Computed values

At the MACE-MPA-0+D3(BJ) (machine-learned potential) level, a neutral Te monovacancy (VTe) (site 5 of 5) in Ga<sub>7</sub>Te<sub>10</sub> in R32, rhombohedral (supercell of 34 atoms, under tellurium-rich conditions) shows a formation energy E<sub>f</sub> of 2.01 eV.

According to PW91, ordered In<sub>0.8</sub>Ga<sub>0.2</sub>As<sub>0.2</sub>P<sub>0.2</sub>Sb<sub>0.6</sub> in Cm, monoclinic (remark: doubtful: it includes the strain energy of another functional's geometry) has a ΔH<sub>f</sub> of -0.17 eV atom⁻¹.

According to revPBE, Au<sub>2</sub>NiPd<sub>2</sub>Pt<sub>3</sub> in Fmm2, orthorhombic has a highest spin magnetic moment among all atomic sites of 0.860 μ_B.

At the PET-OMat-S (machine-learned potential) level, YAlO3 in R-3c shows a volume of 10.4 A^3/atom. In experiments on YAlO3 (P63/mmc), the volume is 12.34 Å³/atom (diffraction).

At the HSE06@PBE level, the (010) surface of cotunnite (Cl<sub>2</sub>Pb) (film thickness 9.0 Å) shows a calculated band gap of 4.50 eV. As measured, bulk Cl2Pb (orthorhombic, Pnma) has a band gap of 4.88 eV (298 K).

At the MS2 level, S<sub>2</sub>W in P6<sub>3</sub>/mmc, hexagonal shows a calculated band gap of 0.97 eV. Experimentally, it has a band gap of 1.35 eV (layer-type).

At the r²SCAN level, a (110)-oriented Al<sub>2</sub>CuMn surface in P4/mmm, tetragonal (film thickness 7.9 Å) (remark: doubtful: it includes the strain energy of another functional's geometry) shows a surface formation energy of 1.48 J/m².

At the GGA-PBEsol level, Al replacing Ge (AlGe) (next to 5 Si, 2 Ta and 3 W) in Ge<sub>2</sub>Si<sub>2</sub>TaW in Amm2, orthorhombic (1 of 12 replaced) shows an a-axis length of 4.645 angstrom, a lattice parameter b of 4.644 angstrom, a c of 8.162 angstrom, an average distance from the dopant site to its 10 nearest neighbors of 2.697 angstrom and a ΔV/V (per-atom volumes) of 0.077 %.